{"formula": "vanadium technetium oxide V₃Tc₂O₁₀", "sg": "P4₂/mnm", "case": "pH: 7", "xc": "a Pourbaix diagram (r2SCAN+U, with tabulated energies of ions and oxides)", "ΔG_pbx (pH 7, 1.23 V) [eV per atom]": 0.43, "dissolved plus gaseous atom fraction on an O- and H-free basis (pH = 7, E = 1.23 V) [%]": 100, "volume of oxygen-bearing solid decomposition products relative to the original volume at 1.23 V and pH 7": 0.0}
{"formula": "Cu2ScO4", "sg": "I41/a", "case": "pH: 7", "xc": "a Pourbaix diagram (r2SCAN, with tabulated energies of ions and oxides)", "ΔG_pbx (pH 7, 1.23 V) [eV per atom]": 0.02, "dissolved plus gaseous atom fraction on an O- and H-free basis (pH = 7, E = 1.23 V) [%]": 0.00, "volume of oxygen-bearing solid decomposition products relative to the original volume at 1.23 V and pH 7": 1.0}